PBEsol run on Ca2In4S5O3 [Cm, monoclinic] finished: volume = 19.1 A^3/atom
PBEsol run on W2Cr3Mo [Amm2, orthorhombic] finished: volume = 13.5 A^3/atom
MACE-MPA-0 (machine-learned potential) run on K3InP2 [Ibam, orthorhombic] finished: volume = 32.3 A^3/atom
r2SCAN run on Zr3Au [P4/mmm] finished: volume = 21.5 A^3/atom [measured: Zr3Au (Pm-3n): volume 20.64 Å³/atom (diffraction)]
PBEsol run on InTaF6 [R-3, rhombohedral] finished: volume = 25.4 A^3/atom
sX-LDA run on K2Cd2OSe2 [C2/m, monoclinic], +3% (010) biaxial strain finished: volume = 25.1 A^3/atom
SevenNet-0 (machine-learned potential) run on NaLaVO4 [P4/nmm, tetragonal], uniaxial strain ∥ [001]: -0.75% (remark: not the ground state) finished: volume = 13.4 A^3/atom
HSE06 run on hexagonal tungsten carbide [P-6m2, hexagonal], -1.5% (11-20) biaxial strain finished: volume = 10.1 A^3/atom [measured: unstrained WC (P-6m2): volume 10.38 Å³/atom (diffraction)]